Formula; Symmetry; System; Theory; Result; measured
Sc2CaTe4; Pnma, #62; (100)-oriented surface; the study of adsorption in HSE06+D4 (starting from r2SCAN's structures); CO adsorption energy (HSE06+D4) -0.73 eV; -
Sm4(HO2)(SeO4)4(OH)3·4H2O; P1, #1; -; r2SCAN+rVV10; "self-trapping energy for holes 1.48 eV; position of the hole polaron level relative to the valence band edge 2.96 eV"; -
Al2CeLaO6; R32, #155; -; r2SCAN+U; "density 6.58 g/cm^3; energy relative to competing phases 0 meV atom⁻¹"; -
Pb2Sc5Hf2N6; P63/mmc; -; DFT (r2SCAN); net magnetic moment μ 0.00 Bohr magnetons per atom; -
PtSi2; P2_1/c, #14; -; DFT (r2SCAN); formation energy from the elements -0.42 eV/atom; -
MnBa4O6; I4/mmm, #139; -; DFT (r2SCAN); "density 6.22 g/cm^3; energy relative to competing phases 19 meV atom⁻¹; cohesion energy 5.28 eV/atom"; -
Zn8K16OTe15; Pmn2_1, #31; -; r2SCAN+rVV10; net magnetic moment μ 0.00 Bohr magnetons per atom; -
Re2Ta3; I4/mmm, #139; (107)-oriented surface; DFT (r2SCAN); E_surf 3.40 J/m²; -
Sc2PbO4; Pnma, #62; (100)-oriented surface; DFT (r2SCAN); E_surf 0.59 J/m²; -
VBaO3; P1, #1; -; r2SCAN+U; net magnetic moment μ 0.00 Bohr magnetons per atom; -
TlZrSc2P2S2; R-3m, #166; (0001)-oriented surface; DFT (r2SCAN); E_surf 0.17 J/m²; -
Hf5Zn2N4; P6_3/mmc, #194; -; DFT (r2SCAN); "density 12.20 g/cm^3; energy relative to competing phases 86 meV atom⁻¹; cohesion energy 6.29 eV/atom; total DOS at the Fermi energy 0.18 per eV per atom"; -
ZnI2; Fdd2; -; r2SCAN+rVV10; B0 10 GPa; -
Al24ZrGe4TcO48; P2, #3; -; DFT (r2SCAN); "shear modulus 103 GPa; Young's modulus 262 GPa"; -
Th2GeSe; I4_1/amd, #141; (100)-oriented surface; r2SCAN+rVV10; E_surf 1.05 J/m²; -
In4TiZr3Si6Te2; P2_1/m, #11; -; r2SCAN+rVV10; formation energy from the elements -0.56 eV/atom; -
Ag2ZnGeSe4; I-42m; -; hybrid DFT (HSE06); computed minimum direct band gap 0.82 eV; -
Ni2Y2S; R-3m, #166; -; DFT (PBEsol); average volume per atom 18.6 Å³/atom; -
GaAuIr; P4mm, #99; (001)-oriented surface, sites: 1; RPA, on RPBE's structures; H adsorption energy (RPA) 0.06 eV; -
NdB6; Pm-3m, #221; -; DFT (PBEsol); formation energy from the elements -0.47 eV/atom; formation enthalpy = -327 kJ/mol, or -0.484 eV per atom (at 298 K)
Mg24PN15; C2, #5; -; r2SCANh; net magnetic moment μ 0.00 Bohr magnetons per atom; -
La7PmBi7O32I; P1, #1; -; DFT (r2SCAN); B0 116 GPa; -
TaNbS6; P-1; -; r2SCAN+rVV10; formation energy from the elements -0.92 eV/atom; -
ZnLi2F4; Fd-3m, #227; (310)-oriented surface; DFT (r2SCAN); IP 7.94 eV; -